DFT results

tetragonal AtBi2LaO4 [P4/mmm, tetragonal] | r2SCAN meta-GGA | theoretical band gap Eg: 0.84 eV
tetragonal AcN5Pa2Zn [I4/mcm, tetragonal] | r2SCAN meta-GGA | theoretical band gap Eg: 0.90 eV
Ac6WO12 [R-3] | HSE06 hybrid DFT | theoretical band gap Eg: 4.47 eV
cubic Cu6GeS8Ti [F-43m, cubic] | HSE06 hybrid DFT | theoretical band gap Eg: 0.00 eV
monoclinic C10H10N2O6 [P2_1/c, monoclinic] | r²SCAN+rVV10 | theoretical band gap Eg: 1.76 eV
monoclinic Br5PSr4 [C2/m, monoclinic] | r²SCAN+rVV10 | theoretical band gap Eg: 2.29 eV
orthorhombic HgSe (mercury(II) selenide) [Pnma, orthorhombic] | HSE06 hybrid DFT | theoretical band gap Eg: 0.79 eV; vs experiment: HgSe (F-43m): band gap 0.0 eV (zero-gap material)
hexagonal EuSnYb [P6_3/mmc, hexagonal] | HSE06 hybrid DFT | theoretical band gap Eg: 0.00 eV
trigonal AgCaCl6Sc [P-31c, trigonal] | HSE06 hybrid DFT | theoretical band gap Eg: 4.43 eV
cubic HoNaO8Pd6 [Pm-3, cubic] | HSE06 hybrid DFT (remark: 4f levels left out) | theoretical band gap Eg: 0.49 eV
Cs2Mo3O10 [C2/c] | HSE06 hybrid DFT | theoretical band gap Eg: 4.93 eV
monoclinic Bi2Cs3PuTe6 [C2/m, monoclinic] | HSE06 hybrid DFT | theoretical band gap Eg: 2.13 eV
monoclinic CsFHI [Cm, monoclinic] | HSE06 hybrid DFT | theoretical band gap Eg: 5.28 eV
monoclinic CeNa2SbSe4 [P2/m, monoclinic] | r²SCAN+rVV10 | theoretical band gap Eg: 0.39 eV
monoclinic CaO8S2Zn [C2/m, monoclinic] | HSE06 hybrid DFT | theoretical band gap Eg: 7.09 eV
orthorhombic PtSn2Y [Cmcm, orthorhombic] | r2SCAN meta-GGA | theoretical band gap Eg: 0.00 eV
trigonal Cl6ErInSn [P312, trigonal] | HSE06 hybrid DFT (remark: 4f levels left out) | theoretical band gap Eg: 4.05 eV
monoclinic As4Ba5Cd2O2 [C2/m, monoclinic] | HSE06 hybrid DFT | theoretical band gap Eg: 0.77 eV
Pd8InGa2 [Immm] | r2SCAN meta-GGA | theoretical band gap Eg: 0.00 eV
rhombohedral Cu2O24P6TeTi3 [R3, rhombohedral] | HSE06 hybrid DFT | theoretical band gap Eg: 2.12 eV
monoclinic BrO3TiY [C2/m, monoclinic] | HSE06 hybrid DFT | theoretical band gap Eg: 4.35 eV
monoclinic AgK3Se6Zr2 [C2/m, monoclinic] | r²SCAN+rVV10 | theoretical band gap Eg: 1.44 eV
triclinic Al2Au8Cu [P-1, triclinic] | r2SCAN meta-GGA | theoretical band gap Eg: 0.00 eV
triclinic Au2Pd3V2 [P-1, triclinic] | r2SCAN meta-GGA | theoretical band gap Eg: 0.00 eV
ε-molybdic anhydride | HSE06 hybrid DFT | theoretical band gap Eg: 3.29 eV; vs experiment: MoO3 (orthorhombic alpha-MoO3, Pnma): band gap 3.2 eV
hexagonal BaLiSb [P6_3/mmc, hexagonal] | HSE06 hybrid DFT | theoretical band gap Eg: 1.26 eV
triclinic Se4VY [P-1, triclinic] | r²SCAN+rVV10 | theoretical band gap Eg: 1.13 eV
tetragonal AcInPb2Te4 [I-4m2, tetragonal] | HSE06 hybrid DFT | theoretical band gap Eg: 0.13 eV
EuBi2O4Cl [P4/mmm] | HSE06 hybrid DFT | theoretical band gap Eg: 2.34 eV
monoclinic BaN4SmTc [P2_1/m, monoclinic] | r2SCAN meta-GGA (remark: 4f levels left out) | theoretical band gap Eg: 1.99 eV
tetragonal Bi8Pd3Sr4 [P-4m2, tetragonal] | r²SCAN+rVV10 | theoretical band gap Eg: 0.00 eV
orthorhombic B4WY [Pbam, orthorhombic] | GW (G0W0@HSE06) | theoretical band gap Eg: 0.46 eV